{"formula": "Mg7In2Ga2", "sg": "C2/m, #12", "case": "(100) surface, thickness t = 6.8 Å", "xc": "GGA-PBEsol", "mean nearest-neighbor separation [Å]": 2.808, "separation of the film's two opposite outermost atomic planes [Å]": 5.457, "minimum interatomic distance [Å]": 2.726}
{"formula": "YNi2B2C", "sg": "I4/mmm", "case": "(100) surface, 7.0 Å film", "xc": "DFT-LDA", "remark": "doubtful: it includes the strain energy of another functional's geometry", "specific surface energy [J/m2]": 2.6}
{"formula": "CaFeTeO6", "sg": "P312, #149", "case": "neutral Ca interstitial (Ca_i), 27 atoms per supercell, pure elements as reference", "xc": "GGA-PBEsol", "remark": "doubtful", "formation energy [eV]": -2.6}
{"formula": "AlB3As4", "sg": "R3m", "xc": "GGA-PBEsol", "density of states within about 0.2 eV of the Fermi energy [states/eV per atom]": 0.086}
{"formula": "Sr3NiAu", "sg": "C2/m, #12", "xc": "r²SCAN+rVV10", "E_f [eV per atom]": -0.3}
{"formula": "L10 CoPt", "xc": "SOGGA11", "density of states within about 0.4 eV of the Fermi energy [states/eV per atom]": 1.286, "spin polarization near the Fermi level [%]": -58.48, "largest local spin magnetic moment μ_spin [μB]": 1.911, "lab value": "ordered moment 1.7 μB (for Co, on a powder)"}
{"formula": "CaAuP", "sg": "P6_3/mmc, #194", "case": "substitutional Sb on the P site (Sb_P), substitution level 1/8", "xc": "HSE06 hybrid DFT", "calculated E_LUMO − E_HOMO [eV]": 0.000}
{"formula": "RbMnVBr6", "sg": "P312, #149", "case": "(11-20) surface, thickness t = 10.0 Å", "xc": "vdW-DF-cx", "electron affinity χ [eV]": 5.3}
{"formula": "TaPt2", "sg": "I4/mmm", "xc": "GGA-PBEsol", "B_0 [GPa]": 278}
{"formula": "KLiS", "sg": "P63/mmc", "case": "(11-20) surface, 6.2 Å film", "xc": "HSE06 hybrid DFT", "specific surface energy [J/m2]": 0.5}
{"formula": "Hf4TaSe10", "sg": "P-1, #2", "case": "substitutional La on the Hf site (La_Hf) (site 1 of 2), substitution level 1/8", "xc": "SCAN+rVV10", "remark": "doubtful: it includes the strain energy of another functional's geometry", "substitution energy E_sub [eV]": -0.3}
{"formula": "V5Ru2", "sg": "C2/m", "case": "(100) surface, 4.6 Å film", "xc": "r²SCAN+SOC", "work function [eV]": 4.1}